Calculated properties

HSE06+D3 run on PtSnS3 (space group Pnma, #62) finished: volume = 19.4 Å³/atom
r2SCAN run on CoO(OH) (space group R3m) finished: volume = 7.7 Å³/atom; vs lab value: CoO(OH) (P63/mmc): volume 7.77 Å³/atom (diffraction)
r2SCAN+rVV10 run on NaCaBe2As4 (space group P4mm) finished: volume = 18.9 Å³/atom
r2SCAN run on AgIn (space group R-3m, #166) finished: volume = 20.7 Å³/atom
r2SCAN run on Na13Y3C2P2 (space group P4/mmm, #123) finished: volume = 31.6 Å³/atom
r2SCAN+rVV10 run on TlGe2IBr4 (space group I4/mcm) finished: volume = 31.7 Å³/atom
r2SCAN run on NiP4 (space group I41/a, #88) finished: volume = 16.3 Å³/atom
r2SCAN+rVV10 run on NdCdOBr3 (space group R-3m) finished: volume = 25.9 Å³/atom